Crystal; Symmetry; Method; Atomic volume [Å3/atom]; lab value
V8Mo; I4/mmm, #139; r2SCAN meta-GGA; 13.6; -
Sc3Ga3Al2; Cmcm, #63; r2SCAN meta-GGA; 18.5; -
Cu9Se8; P1; r2SCAN meta-GGA; 19.5; -
SrZn2Al; Cmcm, #63; r2SCAN meta-GGA; 22.3; -
ScAlGe2; P4/mmm, #123; r2SCAN meta-GGA; 17.5; -
CoCu14Al; Amm2, #38; r2SCAN meta-GGA; 11.6; -
C2H9BKN; P2_1/c, #14; r2SCAN+rVV10; 9.5; volume = 10.19 Å³/atom (173 K, diffraction)
Sr6Mg2P; P2_1/c, #14; r2SCAN meta-GGA; 44.1; -